Calculated properties

Within hybrid DFT (HSE06), Y6TeO12 [R-3] is found to have a mean atomic volume of 13.5 Å³/atom.

Within DFT (r2SCAN), In3ZnCo2Sc3 [P-6] is found to have a mean atomic volume of 18.2 Å³/atom.

Co3B [Pnma] was studied in DFT (r2SCAN), where its mean atomic volume equals 9.2 Å³/atom. Experiment gives Co3B (Pnma) a volume of 9.54 Å³/atom (diffraction).

wurtzite-derived Mg2SbN3 was studied in hybrid DFT (HSE06), where its mean atomic volume equals 13.4 Å³/atom.